We ran GAM on PtNi (R-3m) ((11-20) in-plane biaxial strain of +1%) (remark: without LO-TO splitting) and found that its highest zone-center phonon is 233 cm-1.
When AuGaSe₂ (P-4m2) is calculated with r²SCAN (remark: without LO-TO splitting), the highest zone-center phonon is 252 cm-1.
We ran r²SCAN on LaIr (R-3m) (with the lattice vectors of LaCo) (remark: without LO-TO splitting) and found that its highest zone-center phonon is 155 cm-1.
When Li₂InGaSe₄ (I-4) (at 6 GPa) is calculated with GGA-PBEsol (remark: without LO-TO splitting), the highest zone-center phonon is 477 cm-1.
When SnGeIn₂S₅ (R3m) is calculated with r2SCAN+rVV10 (remark: without LO-TO splitting), the highest zone-center phonon is 315 cm-1.
When MgNb₂Ni₃ (P4/mmm) ((001) in-plane biaxial strain of +1.6%) is calculated with HSE (remark: without LO-TO splitting), the highest zone-center phonon is 278 cm-1.
We ran GGA-PBEsol on Sr₂HgGe (Fm-3m) (remark: without LO-TO splitting) and found that its highest zone-center phonon is 122 cm-1.
When In2Ti2O7 (C2/m) is calculated with r²SCAN (remark: without LO-TO splitting), the highest zone-center phonon is 881 cm-1.
When Pb5HgSe6 (C2/m) is calculated with PET-MAD-S 1.6 (machine-learned potential) (remark: without LO-TO splitting), the highest zone-center phonon is 142 cm-1.
When Al₅P₂As₂Sb (R3m) is calculated with GGA-PBEsol (remark: without LO-TO splitting), the highest zone-center phonon is 444 cm-1.
We ran PET-OMat-S (machine-learned potential) on Ag₂GeSSe₂ (Cmc2₁) (remark: without LO-TO splitting) and found that its highest zone-center phonon is 310 cm-1.
When SiC (3C (zinc blende), F-43m) is measured, the highest zone-centre phonon is 797.5 cm⁻¹ (292 K, FTIR reflectance). When 4H-SiC (P63mc) is calculated with PET-OMat-S (machine-learned potential) (remark: without LO-TO splitting), the highest zone-center phonon is 902 cm-1.
We ran LDA on SbSeO (I4/mmm) (remark: without LO-TO splitting) and found that its highest zone-center phonon is 396 cm-1.
We ran r²SCAN on KAu₂SbSe₄ (I-42m) (remark: doubtful: it relaxed to a cell whose proportions differ from the given one's by over 8%; without LO-TO splitting) and found that its highest zone-center phonon is 230 cm-1.
We ran PET-OMAD-S (machine-learned potential) on TaNbPd₄ (Pmmm) (remark: without LO-TO splitting) and found that its highest zone-center phonon is 210 cm-1.
When Cs2NaZnF6 (Fm-3m) (at 8 GPa) is calculated with HSEsol (remark: without LO-TO splitting), the highest zone-center phonon is 474 cm-1.